orthorhombic CsYb2F7 in Cmmm by r2SCAN => formation energy -3.93 eV per atom
Rb8I3Cl4 in C2/m by r2SCAN+rVV10 => formation energy -1.84 eV per atom
tetragonal MnCo in P4/nmm by r2SCAN => formation energy -0.13 eV per atom
Sr2VO4 in C2/m by r2SCAN+U => formation energy -3.01 eV per atom
filled skutterudite CaFe4Sb12 by vdW-DF2 => formation energy 0.02 eV per atom
A15 vanadium-gallium by r2SCAN0 => formation energy -0.67 eV per atom
trigonal ThBrCl in P3m1 by r2SCAN+rVV10 => formation energy -1.91 eV per atom
Sn0.938Rh0.062S in Pnma, random alloy by r2SCAN+rVV10 (remark: The cell didn't keep the structure that is given, since its layers have bonded to each other (one Rh-S contact between them has closed from 3.23 to 2.38 Å), so its values are those of a distorted form) => formation energy -0.48 eV per atom
Er-211 (Er211) by r2SCAN0 => formation energy -3.11 eV per atom
monoclinic Fe3Ga2 in C2/m by r2SCAN => formation energy -0.07 eV per atom
tetragonal PuNF in P4/nmm by r2SCAN => formation energy -2.69 eV per atom
Ru0.25Co0.75Si in P2_13, random alloy by r2SCAN => formation energy -0.49 eV per atom
orthorhombic zinc monoantimonide in Pbca by rev-vdW-DF2 => formation energy -0.02 eV per atom; vs measured: formation enthalpy = -3.5 kcal/mol, or -0.0759 eV/atom (298 K)
triclinic La6ReI10 in P-1 by r2SCAN+rVV10 => formation energy -1.46 eV per atom
monoclinic YVO3 in P2_1/c by r2SCAN+U => formation energy -3.29 eV per atom
rhombohedral P3Te2O12 in R-3 by r2SCAN => formation energy -1.73 eV per atom
hexagonal zirconium trichloride in P6_3/mcm by LAK => formation energy -2.14 eV per atom; vs measured: ZrCl3 (phase not stated): formation enthalpy = -170.7 kcal/mol (298 K)
tetragonal ordered Cs0.5Li0.5Te in I-42d by r2SCAN+rVV10 => formation energy -0.94 eV per atom
B2 SmZn by r2SCAN => formation energy -0.35 eV per atom
monoclinic (C4N4S4Cl2)(PF6) in C2/c by r2SCAN+rVV10 => formation energy -0.81 eV per atom
tetragonal La2Nb2Ge2N in I4/mmm by r2SCAN => formation energy -0.96 eV per atom
PtHg2 in P4/mmm by r2SCAN0 => formation energy -0.21 eV per atom; vs measured: formation enthalpy = -44.4 kJ/mol, or -0.1534 eV/atom (quoted)
B2 nitinol by r2SCANh => formation energy -0.38 eV per atom; vs measured: formation enthalpy = -67 kJ/mol (B2)
Ba6IrSe2I3 in C2/m by r2SCAN+rVV10 => formation energy -1.68 eV per atom